formula	symmetry	system	measured	functional	remark	result
AuBSi	P6₃/mmc	-	-	DFT (PBEsol)	-	lowest optical phonon at the zone centre (negative if imaginary) -161.7 cm⁻¹
cubic potassium niobate	-	-	KNbO3 (P4mm): volume 12.98 Å³/atom (diffraction)	revPBE	-	volume 13 Å³ per atom
Na₂Ni₃SbO₈	R3̄m	-	-	DFT (PBEsol)	-	density 5.000 g/cm³; mean distance to the nearest neighbour 1.996 Å; lattice constant a 6.035 Å; lattice constant c 14.90 Å; mean distance from the Na site to its 4 nearest neighbours 2.145 Å
cubic ceria	-	+1.5% biaxial strain in the (111) plane, other dimensions held	unstrained CeO2 (Fm-3m): electronic permittivity 5.31 (single crystal, transmissivity and reflectivity), refractive index 2.1 (infrared)	DFT (PBEsol)	-	lowest optical phonon at the zone centre (negative if imaginary) 252.6 cm⁻¹; mean electronic relative permittivity 7.944; long-wavelength refractive index (mean over directions) 2.818
Bi2ScAlO6	P-6m2	-	-	SevenNet-0 (machine-learned potential)	-	shear modulus (Hill average) 39.67 GPa; Young's modulus (Hill average) 109.4 GPa; elastic constant C11 181.0 GPa; elastic constant C12 141.6 GPa; elastic constant C13 123.7 GPa; elastic constant C33 217.0 GPa
Al3GaSb4	P-43m	at 1.5 GPa	-	PET-OMat-S (machine-learned potential)	-	volume 29 Å³ per atom
NbMoS₄	P6̄m2	-	-	rev-vdW-DF2	-	density of states within about 0.2 eV of the Fermi level 0.442 states/eV per atom
PtPd2NiSi4	Pm	+1.5% biaxial strain in the (001) plane	-	DFT (PBEsol)	-	volume 14 Å³ per atom
InGaSSe	Cm	-	-	r2SCAN+D3(BJ)	doubtful: it includes the strain energy of another functional's geometry	formation energy -0.7 eV per atom
Nd2CuO4	I4/mmm	-	-	DFT (r2SCAN)	-	magnetic moment 0.8 μB per atom
B₂CoNi	P4/mmm	-	-	DFT (r2SCAN)	-	density of states within about 0.2 eV of the Fermi level 0.332 states/eV per atom; mean Fermi velocity 5.697 10⁵ m/s; spin polarisation near the Fermi level 23.61 %; largest spin moment on one atom 0.723 μB
Ga₆AlP₃As₄	R3m	+3% uniaxial strain along [11-20]	-	DFT (PBEsol)	-	mean transverse strain -0.699 %
SnGe₇Se₈	Cm	-	-	rVV10	-	electron effective mass 0.25 electron masses
Fe3CoNi8	P2/m	-	-	DFT (r2SCAN)	doubtful: it includes the strain energy of another functional's geometry	formation energy -0.1 eV per atom
Nb₂Mo₂S₅Se₃	P3m1	-	-	GFN1-xTB (tight binding)	-	density of states within about 0.4 eV of the Fermi level 0.497 states/eV per atom
Ga₃Al₂Sb₄As	R3m	-	-	PET-OMAD-S (machine-learned potential)	-	formation energy -0.1 eV per atom
ZrMo₃Fe₃Sn₆	Cmm2	-	-	PET-OMat-S (machine-learned potential)	-	bulk modulus 120 GPa
W₃MoSe₈	P6̄m2	+2% uniaxial strain along [11-20]	-	GFN1-xTB (tight binding)	-	calculated smallest direct gap 1.219 eV
aluminum selenide	R3	+2.25% biaxial strain in the (0001) plane, other dimensions held	-	DFT (PBEsol)	-	hole mass (harmonic mean over directions) 1.294 m_e; energy relative to the unstrained cell 6.931 meV/atom; mean in-plane stress, positive in tension 2.017 GPa
WSSe	-	2D sheet	-	TPSS	doubtful	electron affinity 3.3 eV
In₂YAlN₄	P3m1	-	-	DFT (PBE)	doubtful	static dielectric constant 14
YScInN3	P3m1	-	-	PET-MAD-S 1.6 (machine-learned potential)	-	shear modulus (Hill average) 105.8 GPa; Young's modulus (Hill average) 263.7 GPa; elastic constant C11 337.4 GPa; elastic constant C12 98.06 GPa; elastic constant C13 83.26 GPa; elastic constant C33 351.9 GPa
Cr₃PtSeTe₃	P3m1	-	-	SevenNet-0 (machine-learned potential)	-	formation energy -0.2 eV per atom
ScGaN₂	R3̄m	-	-	DFT (PBEsol)	-	static dielectric constant 46